Simulation summary

- Mg2Ti2Ir2InAl in P-4m2, no. 115, (001) biaxial strain, ε = -1%: MVS (remark: doubtful) electron effective mass m* 0.98 m₀
- TiReCo4 in F-43m, no. 216: MACE-MPA-0 (machine-learned potential) lowest ω_opt(Γ) (< 0 if imaginary) 52.07 cm⁻¹
- post-perovskite magnesium metagermanate in Cmcm, no. 63, (100) biaxial strain, ε = -1%: DFT (PBEsol) mean atomic volume 9 A^3/atom [experiment: unstrained MgGeO3 (C2/c): volume 10.88 Å³/atom (293 K, diffraction)]
- Ga5Al3Bi8 in Amm2, no. 38: BLYP (remark: doubtful: it includes the strain energy of another functional's geometry) formation enthalpy -0.1 eV per atom
- TiNb3C3 in R3m, no. 160: DFT (PBEsol) density of states within about 0.2 eV of the Fermi energy 0.513 states/eV per atom
- FeCoPCl in Pmm2, no. 25: DFT (LDA) mean atomic volume 15 A^3/atom
- TaIrCuIn in F-43m, no. 216: PET-OMat-S (machine-learned potential) lowest ω_opt(Γ) (< 0 if imaginary) 95.03 cm⁻¹
- MnCo3Al2 in P-3m1, -1.5% uniaxial strain along [0001]: PET-OMat-S (machine-learned potential) energy difference ΔE with respect to the unstrained lattice 2.827 meV atom⁻¹, uniaxial normal stress (compression negative) -5.319 GPa
- rocksalt yttrium nitride, +1.6% biaxial strain in (110), no Poisson relaxation: DFT (PBEsol) (remark: without LO-TO splitting) highest phonon wavenumber at q = 0 (without LO–TO splitting) 181 cm⁻¹
- SmYCo in Immm, -0.5% biaxial strain in the (100) plane: DFT (PBEsol) (remark: doubtful) density of states within about 0.2 eV of the Fermi energy 3.636 states/eV per atom, spin polarization near the Fermi level 78.01 %, largest on-site spin moment 5.538 μ_B, energy difference ΔE with respect to the unstrained lattice 0.276 meV atom⁻¹, average of the two in-plane principal stresses (tension taken as positive) -0.319 GPa
- SrPt4Sn in F-43m, no. 216: DFT (LDA) density of states within about 0.2 eV of the Fermi energy 0.578 states/eV per atom
- Co4PtFe in Pmm2, no. 25: SevenNet-0 (machine-learned potential) formation enthalpy 0.0 eV per atom